Simulation summary

When Mg3SSeTe (100) (Imm2) (thickness t = 6.4 Å) is calculated with r2SCAN, the electron affinity is 2.98 eV.
We ran r2SCAN+D3(BJ) on alpha-Al2O3 (10-11) (R-3c) (thickness t = 7.9 Å) and found that its electron affinity is 3.02 eV. As measured, Al2O3 (phase not stated) has an electron affinity of 1 eV.
When the (0001) surface of alpha-quartz SiO2 (P3221) (9.1 Å film) is calculated with HSE06@PBE, the electron affinity is 4.10 eV. When SiO2 (amorphous) is measured, the electron affinity is 0.9 eV (298 K).
When a sheet of tetragonal BiOBr (P4/nmm) (3 monolayers) is calculated with optB86b-vdW, the electron affinity is 5.05 eV.
We ran PBEsol+D3 on the (111) surface plane of gray tin (Sn) (slab thickness 3.8 Å, H-passivated) and found that its electron affinity is 4.10 eV.
When Al3Ga2As2Sb3 (010) (Cm) (thickness t = 6.4 Å) is calculated with PBE, the electron affinity is 4.76 eV.
When a sheet of WS2 (P63/mmc) (2 layers) is calculated with PBE+D3(BJ), the electron affinity is 3.92 eV. In experiments on WS2 (R3m), the electron affinity is 3.62 eV (film, 1 layer, inverse photoemission with UPS).
When a sheet of Sb3GaS4Te2 is calculated with HSE06 (remark: doubtful), the electron affinity is 4.20 eV.
We ran PBE+D3(BJ) on a sheet of Bi2InSb3Te9 (Cm) (2 layers) (remark: doubtful) and found that its electron affinity is 4.75 eV.
We ran HSE06 on a (10-10) film of BiNa3 (~9 Å thick, outermost Na replaced by Li) and found that its electron affinity is 3.29 eV.
We ran PBEsol on the (10-10) surface of wurtzite GaN (P63mc) (11.0 Å film) and found that its electron affinity is 4.12 eV. In the lab, it shows an electron affinity of 4.06 eV ((10-10) face, scanning tunnelling spectroscopy in vacuum).
We ran HSE06@PBE on a sheet of 2H ε-GaSe (1-layer slab) and found that its electron affinity is 3.43 eV. As measured, GaSe (phase not stated) has an electron affinity of 3.35 eV.